PET-OMAD-S (machine-learned potential) run on D022 Al3Nb (#139) finished: energy of formation = -0.4 eV/atom
PET-OMAD-S (machine-learned potential) run on SnHg4GeSe8 (#5), +1.2% uniaxial strain along [010] finished: energy relative to the unstrained cell = 0.348 meV/atom, uniaxial stress, positive in tension = 0.366 GPa
PBEsol run on cubic NbN finished: lattice constant a = 4.378 Å, density = 8.460 g/cm³, mean distance to the nearest neighbour = 2.189 Å, shortest distance from Nb to another atom = 2.189 Å; vs lab value: a = 4.419 Å (rock-salt), density 8.43 g/cm³ (B1 (NaCl))
rev-vdW-DF2 run on Hf2SeSF4 (P4/mmm) finished: calculated smallest direct gap = 1.113 eV
optB88-vdW run on δ-WN (#187), -1.2% biaxial strain in the (0001) plane finished: density of states within about 0.2 eV of the Fermi level = 0.520 states/eV per atom, mean Fermi velocity = 7.062 10⁵ m/s, energy relative to the unstrained cell = 5.084 meV/atom, mean in-plane stress, positive in tension = -7.361 GPa
LDA run on MoWSe2Te2 (#187) (remark: doubtful: it includes the strain energy of another functional's geometry) finished: energy of formation = -0.4 eV/atom
LDA run on rutile SnO2, +0.8% biaxial strain in the (001) plane finished: volume = 12 Å³/atom; vs lab value: unstrained SnO2 (P42/mnm): volume 11.97 Å³/atom (diffraction)
PBE run on W2Si3C5 (#160), -2% uniaxial strain along [0001] finished: density of states within about 0.2 eV of the Fermi level = 0.285 states/eV per atom
r²SCAN run on SnGeS2 (#31) (remark: doubtful: it includes the strain energy of another functional's geometry) finished: energy of formation = -0.4 eV/atom
r2SCAN+D3(BJ) run on MoWS2Se2 (#8) finished: lowest optical phonon at the zone centre (negative if imaginary) = 120.0 cm⁻¹, mean electronic relative permittivity = 12.06, long-wavelength refractive index (mean over directions) = 3.472
PBE run on MoSSe, two-dimensional structure finished: calculated smallest direct gap = 1.504 eV
PBEsol run on wurtzite AlAs (#186), -3% biaxial strain in the (0001) plane finished: volume = 22 Å³/atom; vs lab value: unstrained AlAs (F-43m): volume 22.67 Å³/atom (diffraction)
LDA run on SnSi5C6 (#156) finished: energy of formation = 0.0 eV/atom
EAM (force field) run on Cu-Fe-Co-Au compound CuFeCoAu (#25), +1.6% biaxial strain in the (001) plane finished: volume = 13 Å³/atom
PBE0@PBE run on BaSrHf2O6 (Pmm2), +3.6% uniaxial strain along [001] finished: calculated smallest direct gap = 6.037 eV
PET-OMat-S+D3(BJ) (machine-learned potential) run on Li2GeO3 (#36), -0.5% biaxial strain in the (010) plane finished: energy relative to the unstrained cell = 0.243 meV/atom, mean in-plane stress, positive in tension = -0.736 GPa
PBE+D3(BJ) run on lanthanum germanide La5Ge3 (#193) finished: volume = 30 Å³/atom
CHGNet 0.3.0 (machine-learned potential) run on iron oxide Fe2O3 (#167), +0.5% uniaxial strain along [1-100] finished: volume = 11 Å³/atom; vs lab value: unstrained Fe2O3 (R-3c): volume 10.04 Å³/atom (diffraction)
WC run on Ga2PSb (#166), on the lattice of In2PSb finished: density of states within about 0.2 eV of the Fermi level = 0.545 states/eV per atom, mean Fermi velocity = 7.768 10⁵ m/s
AM05 run on Pb2ScSbO6 (#44), -2.4% biaxial strain in the (100) plane finished: hole mass (harmonic mean over directions) = 0.619 m_e
rev-vdW-DF2 run on calcium tin chloride CaSnCl4 (#129), at 3 GPa finished: change in volume = -9.954 %
r²SCAN run on lanthanum cobalt fluoride LaCoF6 (#132) finished: net moment = 0.5 μB/atom
GW (G0W0@PBE) run on BAl3N2P2 (#6) finished: calculated smallest direct gap = 1.643 eV
PET-OMAD-S (machine-learned potential) run on ZrTi6PtSi8 (Pm), at 5 GPa finished: volume = 14 Å³/atom
PBEsol run on Ga3P2Sb (P3m1) finished: volume = 23 Å³/atom
LDA run on GeSi2O6 (#21), +0.5% biaxial strain in the (001) plane finished: lattice constant a = 5.136 Å, lattice constant b = 9.030 Å, lattice constant c = 5.611 Å, density = 2.869 g/cm³, mean distance to the nearest neighbour = 1.622 Å, shortest distance from O to its first shell of neighbours = 1.607 Å
WC run on rhombohedral Cr2Se3, +1.2% biaxial strain in the (0001) plane finished: largest spin moment on one atom = 3.306 μB; vs lab value: unstrained Cr2Se3 (R-3): ordered moment 2.6 μB (for Cr, 6.5 K, quoted from the magnetic structure study of Adachi et al.)
PBE run on tantalum niobium nitride TaNb3N4 (#25) finished: calculated smallest direct gap = 0.651 eV
PET-OMAD-S (machine-learned potential) run on AgCu5Sn2 (Pmm2), +1.6% biaxial strain in the (001) plane, other dimensions held finished: energy relative to the unstrained cell = 5.397 meV/atom, mean in-plane stress, positive in tension = 3.541 GPa
PET-MAD-S 1.6 (machine-learned potential) run on silver copper tin antimonide Ag4Cu5Sn2Sb (#8), -1.5% biaxial strain in the (001) plane (remark: doubtful: it relaxed to a cell whose proportions differ from the given one's by over 8%) finished: volume = 16 Å³/atom
PBE+D3(BJ) run on NbW3S8 (P-6m2), +2.4% biaxial strain in the (0001) plane, other dimensions held finished: energy relative to the unstrained cell = 16.98 meV/atom, mean in-plane stress, positive in tension = 6.316 GPa
PBEsol run on Heusler AlRu2Ti (#225) finished: bulk modulus = 229 GPa